First-principles data

- wolframite-type FeWO₄: LDA+U net moment 0.7 μB/atom
- tetragonal V₅MnFe₄ [P4/mmm, no. 123]: rVV10 net moment 0.3 μB/atom
- chalcopyrite ZnGeAs₂, at 1 GPa: LDA volume 21 Å³/atom; vs measured: ZnGeAs2 (I-42d) at ambient pressure: volume 22.40 Å³/atom (diffraction)
- orthorhombic PbSnS₂ [Amm2, no. 38], +1% biaxial strain in the (001) plane: r2SCAN+rVV10 hole mass (harmonic mean over directions) 0.220 m_e, energy relative to the unstrained cell 1.973 meV/atom, mean in-plane stress, positive in tension 1.253 GPa
- MgZnAl4Se8 [R3m]: PBEsol mean electron mass 0.12 m_e
- hexagonal LiCoO₂ [P6₃/mmc, no. 194]: PBEsol volume 8 Å³/atom; vs measured: LiCoO2 (R-3m): volume 8.04 Å³/atom (298 K, diffraction)
- orthorhombic PtPdGe₂ [Pmn2₁, no. 31], -0.75% biaxial strain in the (001) plane: r2SCAN lattice constant a 3.627 Å, lattice constant b 5.718 Å, lattice constant c 6.238 Å, density 11.47 g/cm³, mean distance to the nearest neighbour 2.482 Å, shortest distance from Pt to its first shell of neighbours 2.489 Å
- monoclinic AgInSn [C2/m, no. 12]: PET-OMat-S (machine-learned potential) (remark: doubtful: it relaxed to a cell whose proportions differ from the given one's by over 8%) shear modulus (Hill average) 4.65 GPa, Young's modulus (Hill average) 13.47 GPa, Poisson's ratio (Hill average) 0.447, longitudinal speed of sound in a polycrystal 2.572 km/s, transverse speed of sound in a polycrystal 0.795 km/s, elastic Debye temperature 91.41 K